DFT results

compound & space group & experiment & theory & r2SCAN-calculated gap including spin-orbit effects [eV] \\
\hline
YVRh₂Bi₂ & Pmn2₁ & - & r2SCAN+SOC & 0.40 \\
Lu₂WO₆ & P2₁2₁2₁ & - & r2SCAN+SOC & 3.68 \\
Sc₃AlSe₆ & Cmc2₁ & - & r2SCAN+SOC & 1.55 \\
BiSc₃S₆ & P2₁/m & - & r2SCAN+SOC & 1.56 \\
Li₅S₂Cl & P2₁/c & - & r2SCAN+SOC & 4.25 \\
Y₇CoCl₁₂ & R-3 & - & r2SCAN+SOC & 0.40 \\
C15H20ClNO3 & P-1 & - & r2SCAN+SOC & 3.86 \\
Na₂SnF₆ (sodium hexafluorostannate) & P4₂/mnm & - & r2SCAN+SOC & 6.21 \\
YSbO₃ & R3m & - & r2SCAN+SOC & 3.98 \\
armstrongite (CaZrSi₆O₁₅·2H₂O) & - & - & r2SCAN+SOC & 5.58 \\
GeTaF₇ & P2₁/m & - & r2SCAN+SOC & 4.80 \\
CsKGeS₃ & C2/m & - & r2SCAN+SOC & 2.62 \\
TlH₂Br₃ & C2/c & - & r2SCAN+SOC & 3.72 \\
C₈H₄F₄N₂O & P-1 & - & r2SCAN+SOC & 3.72 \\
K₂MgSiSe₄ & I-42m & - & r2SCAN+SOC & 3.18 \\
C₁₄H₁₃NO₄S & P2₁ & - & r2SCAN+SOC & 3.65 \\
C6H16GaNO & P21 & - & r2SCAN+SOC & 5.10 \\
Sr₂LaPaP₄ & P2/m & - & r2SCAN+SOC & 0.55 \\
Rb₂LiAsO₄ & Cmc2₁ & - & r2SCAN+SOC & 4.58 \\
LiNbO3-type zinc metastannate & R3c & band gap = 3.4 eV & r2SCAN+SOC & 1.99 \\
Cu₂ZrSeS₂ & C2/m & - & r2SCAN+SOC & 0.67 \\
Sr₃Cu₂Sc₂O₅S₂ & I4/mmm & band gap = 3.1 eV & r2SCAN+SOC & 2.24 \\
Na₂CuRhCl₆ & R3 & - & r2SCAN+SOC & 0.95 \\
Rb2Ni2PdS4 & Fmmm & - & r2SCAN+SOC & 1.13 \\